[DFT-PBEsol] ScSnSe2I [I-4m2]: second-order elastic constant C33 = 76.37 GPa, second-order elastic constant C44 = 7.45 GPa, directional harmonic mean hole mass ⟨1/m_h*⟩⁻¹ = 0.205 m_0
[DFT-r2SCAN] In2GaAlSb4 [P-4m2]: second-order elastic constant C33 = 74.72 GPa, second-order elastic constant C44 = 34.68 GPa, VRH Poisson's ratio = 0.262, empirical Vickers hardness estimate = 4.142 GPa, polycrystalline longitudinal sound velocity = 4.019 km s⁻¹, aggregate shear-wave velocity V_S = 2.283 km s⁻¹
[DFT-PBEsol] AlSc2N3 [P-3m1]: second-order elastic constant C33 = 483.7 GPa, second-order elastic constant C44 = 146.7 GPa
[DFT-r2SCAN] NaBeAs [P63/mmc]: second-order elastic constant C33 = 57.93 GPa, second-order elastic constant C44 = 20.23 GPa, VRH Poisson's ratio = 0.192, polycrystalline longitudinal sound velocity = 5.580 km s⁻¹, aggregate shear-wave velocity V_S = 3.445 km s⁻¹, θ_D from elastic constants = 425.7 K
[DFT-PBEsol] GaAlP2 [P3m1]: second-order elastic constant C33 = 180.5 GPa, second-order elastic constant C44 = 38.47 GPa, VRH Poisson's ratio = 0.266, empirical Vickers hardness estimate = 7.200 GPa, polycrystalline longitudinal sound velocity = 6.786 km s⁻¹, aggregate shear-wave velocity V_S = 3.833 km s⁻¹
[DFT-PBE] KBa4Bi3O [I4/mcm]: second-order elastic constant C33 = 42.54 GPa, second-order elastic constant C44 = 16.73 GPa, VRH Poisson's ratio = 0.228, polycrystalline longitudinal sound velocity = 2.713 km s⁻¹, aggregate shear-wave velocity V_S = 1.610 km s⁻¹, θ_D from elastic constants = 156.6 K
[r2SCAN+rVV10] GaP (gallium phosphide) [P-6m2]: second-order elastic constant C33 = 12.65 GPa, second-order elastic constant C44 = 9.02 GPa, VRH Poisson's ratio = 0.246; vs expt.: GaP (F-43m): Poisson's ratio = 0.244 (isotropic average of measured elastic constants)
[DFT-PBEsol] Sn2ZrNbO6 [R3m]: second-order elastic constant C33 = 151.0 GPa, second-order elastic constant C44 = 57.01 GPa
[DFT-r2SCAN] RbMgBi [P4/nmm]: second-order elastic constant C33 = 28.59 GPa, second-order elastic constant C44 = 8.50 GPa, VRH Poisson's ratio = 0.240, polycrystalline longitudinal sound velocity = 2.748 km s⁻¹, aggregate shear-wave velocity V_S = 1.607 km s⁻¹, θ_D from elastic constants = 160.7 K
[PBE+D3(BJ)] LuScO2Br2 [P4mm]: second-order elastic constant C33 = 31.75 GPa, second-order elastic constant C44 = 5.02 GPa, VRH Poisson's ratio = 0.285
[DFT-PBE] S (sulfur) [P3121]: second-order elastic constant C33 = 115.2 GPa, second-order elastic constant C44 = 9.68 GPa, VRH Poisson's ratio = 0.274; vs expt.: S (amorphous, glassy): Poisson's ratio = 0.379 (273 K)
[DFT-PBE] wurtzite ZnSe [P63mc]: second-order elastic constant C33 = 112.2 GPa, second-order elastic constant C44 = 22.55 GPa
[DFT-PBEsol] Cu2GaAlO4 [P-3m1]: second-order elastic constant C33 = 539.1 GPa, second-order elastic constant C44 = 33.43 GPa, VRH Poisson's ratio = 0.321, polycrystalline longitudinal sound velocity = 6.845 km s⁻¹, aggregate shear-wave velocity V_S = 3.511 km s⁻¹, θ_D from elastic constants = 535.9 K
[rVV10] GeSc2Te4 [R-3m]: second-order elastic constant C33 = 51.49 GPa, second-order elastic constant C44 = 14.90 GPa, VRH Poisson's ratio = 0.260
[DFT-r2SCAN] MgGeN2 (magnesium germanium nitride) [R3m]: second-order elastic constant C33 = 327.1 GPa, second-order elastic constant C44 = 48.57 GPa, VRH Poisson's ratio = 0.287, polycrystalline longitudinal sound velocity = 7.512 km s⁻¹, aggregate shear-wave velocity V_S = 4.108 km s⁻¹, θ_D from elastic constants = 596.7 K
[DFT-PBE] ScInN2 [P4/mmm]: second-order elastic constant C33 = 274.6 GPa, second-order elastic constant C44 = 125.5 GPa
[DFT-PBEsol] Ba2InTaO6 [P4/mmm]: second-order elastic constant C33 = 235.1 GPa, second-order elastic constant C44 = 74.24 GPa, VRH Poisson's ratio = 0.261, polycrystalline longitudinal sound velocity = 5.850 km s⁻¹, aggregate shear-wave velocity V_S = 3.329 km s⁻¹, θ_D from elastic constants = 454.5 K
[DFT-PBEsol] Ba8Bi4OH2 [I4/mmm]: second-order elastic constant C33 = 66.37 GPa, second-order elastic constant C44 = 15.54 GPa, VRH Poisson's ratio = 0.248, polycrystalline longitudinal sound velocity = 3.093 km s⁻¹, aggregate shear-wave velocity V_S = 1.791 km s⁻¹, θ_D from elastic constants = 182.8 K
[DFT-PBE] CdZnSe2 [P3m1]: second-order elastic constant C33 = 93.07 GPa, second-order elastic constant C44 = 16.27 GPa, VRH Poisson's ratio = 0.330, polycrystalline longitudinal sound velocity = 3.778 km s⁻¹, aggregate shear-wave velocity V_S = 1.901 km s⁻¹, θ_D from elastic constants = 211.9 K
[DFT-r2SCAN] wurtzite AlN [P63mc]: second-order elastic constant C33 = 387.8 GPa, second-order elastic constant C44 = 124.0 GPa, VRH Poisson's ratio = 0.239, empirical Vickers hardness estimate = 20.21 GPa, polycrystalline longitudinal sound velocity = 10.92 km s⁻¹, aggregate shear-wave velocity V_S = 6.390 km s⁻¹; vs expt.: C33 = 389 GPa, C44 = 125 GPa, Poisson's ratio = 0.26, Knoop hardness = 1200 kgf/mm² (ceramic, 100 g load), longitudinal speed of sound = 10127 m/s (wurtzite), transverse speed of sound = 6.396 km/s (single crystal, average of measured single-crystal elastic constants)
[revPBE] GaAlCO [P3m1]: second-order elastic constant C33 = 90.57 GPa, second-order elastic constant C44 = 54.83 GPa, VRH Poisson's ratio = 0.271, polycrystalline longitudinal sound velocity = 6.569 km s⁻¹, aggregate shear-wave velocity V_S = 3.684 km s⁻¹, θ_D from elastic constants = 524.8 K
[DFT-PBE] Cd2SeTe [P3m1]: second-order elastic constant C33 = 67.20 GPa, second-order elastic constant C44 = 11.49 GPa, VRH Poisson's ratio = 0.345, polycrystalline longitudinal sound velocity = 3.249 km s⁻¹, aggregate shear-wave velocity V_S = 1.579 km s⁻¹, θ_D from elastic constants = 164.7 K
[DFT (LDA)] Bi2O2Se [I4/mmm]: second-order elastic constant C33 = 134.1 GPa, second-order elastic constant C44 = 18.31 GPa
[DFT-PBE] hexagonal sodium phosphide [P63/mmc]: second-order elastic constant C33 = 60.39 GPa, second-order elastic constant C44 = 10.71 GPa, VRH Poisson's ratio = 0.257, polycrystalline longitudinal sound velocity = 5.035 km s⁻¹, aggregate shear-wave velocity V_S = 2.881 km s⁻¹, θ_D from elastic constants = 332.4 K